[DFT-PBE] WTi3 (P4/mmm): N(E) within ~0.2 eV of E_F = 1.753 states/eV per atom, average band velocity magnitude at E_F = 3.028 10⁵ m/s
[DFT-PBE] LaFe2P2 (I4/mmm): N(E) within ~0.2 eV of E_F = 0.668 states/eV per atom
[DFT (LDA)] fcc platinum, under an applied pressure of 5 GPa: N(E) within ~0.2 eV of E_F = 1.687 states/eV per atom, average band velocity magnitude at E_F = 4.578 10⁵ m/s, ħω_p (directional average) = 9.185 eV, ρ × λ (directional average) = 3.366 10⁻¹⁶ Ω m² [measured: Pt (Fm-3m) at ambient pressure: plasma energy = 5.1 eV]
[WC] RuO2 (ruthenium dioxide) (P42/mnm), +1% [001] uniaxial strain, lateral dimensions fixed: N(E) within ~0.2 eV of E_F = 0.558 states/eV per atom, ΔE vs. the undeformed cell = 1.910 meV atom⁻¹, uniaxial stress (tension positive) = 5.759 GPa
[DFT-PBE] TiAg (P4/nmm), on the lattice of TiCd: N(E) within ~0.2 eV of E_F = 0.827 states/eV per atom
[DFT-r2SCAN] PtTe (P63/mmc) (remark: doubtful): N(E) within ~0.2 eV of E_F = 0.566 states/eV per atom, average band velocity magnitude at E_F = 6.000 10⁵ m/s
[DFT-PBEsol] rutile iridium oxide: N(E) within ~0.2 eV of E_F = 0.468 states/eV per atom, ħω_p (directional average) = 3.940 eV, Drude ħω_p (ab-plane component) = 4.237 eV, ω_p ∥ c = 3.265 eV, ρ × λ (directional average) = 11.91 10⁻¹⁶ Ω m², ρλ perpendicular to the c-axis = 10.74 10⁻¹⁶ Ω m²
[MS2] Au (Fm-3m), at 4.5 GPa: N(E) within ~0.2 eV of E_F = 0.276 states/eV per atom, average band velocity magnitude at E_F = 13.62 10⁵ m/s
[AM05] alpha-titanium: N(E) within ~0.2 eV of E_F = 1.067 states/eV per atom, average band velocity magnitude at E_F = 2.752 10⁵ m/s
[DFT-PBEsol] Ti2NbCN2 (P3m1), on the lattice of Hf2NbCN2: N(E) within ~0.2 eV of E_F = 0.453 states/eV per atom, ħω_p (directional average) = 5.523 eV, Drude ħω_p (ab-plane component) = 5.580 eV, ω_p ∥ c = 5.407 eV, ρ × λ (directional average) = 9.274 10⁻¹⁶ Ω m², ρλ perpendicular to the c-axis = 9.113 10⁻¹⁶ Ω m²
[DFT-PBEsol] anti-CdI2-type silver oxide, in the Ag2F lattice: N(E) within ~0.2 eV of E_F = 0.866 states/eV per atom, average band velocity magnitude at E_F = 2.407 10⁵ m/s, ħω_p (directional average) = 3.640 eV, Drude ħω_p (ab-plane component) = 3.632 eV, ω_p ∥ c = 3.655 eV, ρ × λ (directional average) = 11.33 10⁻¹⁶ Ω m²
[DFT-PBEsol] MoSiC2 (P63mc), in the ZrSiC2 lattice (remark: doubtful): N(E) within ~0.2 eV of E_F = 0.405 states/eV per atom
[DFT (LDA)] Ta2RuCu (P4mm): N(E) within ~0.2 eV of E_F = 0.489 states/eV per atom, average band velocity magnitude at E_F = 3.933 10⁵ m/s
[DFT-PBE] MgAu (Pm-3m), in the MgPd lattice: N(E) within ~0.2 eV of E_F = 0.255 states/eV per atom, average band velocity magnitude at E_F = 13.19 10⁵ m/s
[DFT-PBE] MoZrTiN3 (I4mm): N(E) within ~0.2 eV of E_F = 0.497 states/eV per atom
[DFT-PBEsol] WSiC2 (P-4m2): N(E) within ~0.2 eV of E_F = 0.669 states/eV per atom, average band velocity magnitude at E_F = 4.112 10⁵ m/s, G_Hill = 73.13 GPa, aggregate Young's modulus Y (VRH) = 197.7 GPa, c11 = 350.0 GPa, c12 = 118.5 GPa
[PW91] Nb2CN (P3m1): N(E) within ~0.2 eV of E_F = 0.702 states/eV per atom, average band velocity magnitude at E_F = 3.651 10⁵ m/s
[DFT (LDA)] CSi3 (P-4m2): N(E) within ~0.2 eV of E_F = 0.132 states/eV per atom
[DFT-r2SCAN] HfWAlC (P-6m2): N(E) within ~0.2 eV of E_F = 0.527 states/eV per atom
[DFT-PBEsol] ordered W0.5Mo0.5Si2 (P4/mmm): N(E) within ~0.2 eV of E_F = 0.086 states/eV per atom, G_Hill = 193.4 GPa, aggregate Young's modulus Y (VRH) = 451.7 GPa, c11 = 425.9 GPa, c12 = 127.7 GPa, c13 = 98.32 GPa
[DFT-PBE] HfTiC (R3m): N(E) within ~0.2 eV of E_F = 0.584 states/eV per atom, average band velocity magnitude at E_F = 3.238 10⁵ m/s
[WC] rock-salt zirconium nitride (Fm-3m): N(E) within ~0.2 eV of E_F = 0.322 states/eV per atom, average band velocity magnitude at E_F = 10.53 10⁵ m/s
[DFT-PBE] ScAg2 (I4/mmm): N(E) within ~0.2 eV of E_F = 0.422 states/eV per atom, average band velocity magnitude at E_F = 4.974 10⁵ m/s
[DFT-PBEsol] MoTiC2 (R-3m): N(E) within ~0.2 eV of E_F = 0.327 states/eV per atom, average band velocity magnitude at E_F = 5.374 10⁵ m/s
[DFT (LDA)] PdTi (P4/mmm): N(E) within ~0.2 eV of E_F = 1.165 states/eV per atom, average band velocity magnitude at E_F = 3.926 10⁵ m/s
[DFT (LDA)] Mo (Im-3m), at 10 GPa: N(E) within ~0.2 eV of E_F = 0.620 states/eV per atom, average band velocity magnitude at E_F = 8.324 10⁵ m/s, ħω_p (directional average) = 9.447 eV, ρ × λ (directional average) = 5.385 10⁻¹⁶ Ω m² [measured: Mo (Im-3m): product of resistivity and mean free path = 6.2 10⁻¹⁶ Ω m² (film, 295 K, by Fuchs' model, Fuchs-Sondheimer fit of resistivity against thickness); Mo (Im-3m) at ambient pressure: plasma energy = 5.78 eV (from infrared Drude fit, optical)]
[WC] Mo2IrCu (P4mm): N(E) within ~0.2 eV of E_F = 1.204 states/eV per atom, average band velocity magnitude at E_F = 2.229 10⁵ m/s
[DFT (LDA)] NbW2 (I4/mmm): N(E) within ~0.2 eV of E_F = 0.389 states/eV per atom, average band velocity magnitude at E_F = 8.534 10⁵ m/s, ħω_p (directional average) = 7.313 eV, Drude ħω_p (ab-plane component) = 7.525 eV, ω_p ∥ c = 6.870 eV, ρ × λ (directional average) = 8.967 10⁻¹⁶ Ω m²
[DFT-PBE] Ag2Ga3 (P-3m1): N(E) within ~0.2 eV of E_F = 0.385 states/eV per atom
[DFT-PBEsol] Ag (Fm-3m), +1.5% biaxial strain in the (001) plane, other dimensions held: N(E) within ~0.2 eV of E_F = 0.269 states/eV per atom, average band velocity magnitude at E_F = 14.05 10⁵ m/s, ħω_p (directional average) = 9.074 eV, Drude ħω_p (ab-plane component) = 9.074 eV, ω_p ∥ c = 9.073 eV, ρ × λ (directional average) = 8.494 10⁻¹⁶ Ω m² [measured: unstrained Ag (Fm-3m): plasma energy = 8.9 eV (Drude fit to optical data), plasma energy = 9 eV (approximate, Drude plasma energy), plasma energy = 9.02 eV (Drude fit to optical data)]
[revPBE] WGeSi (I4mm): N(E) within ~0.2 eV of E_F = 0.146 states/eV per atom
[DFT-PBE] TiTaCu2 (Fm-3m): N(E) within ~0.2 eV of E_F = 1.149 states/eV per atom, average band velocity magnitude at E_F = 2.069 10⁵ m/s